Calculated properties

WMo$_4$As$_4$P (Cm, monoclinic) was studied in SCAN, where its electronic density of states near the Fermi level (within about 0.2 eV) equals 0.386 states/eV per atom.
orthorhombic tridymite (SiO$_2$) (C222$_1$, orthorhombic) was studied in GLLB-SC, where its calculated minimum direct energy gap equals 9.968 eV. Measurements on SiO2 (P42/mnm) find an optical gap of 8.75 eV (single crystal, 290 K, optical absorption threshold).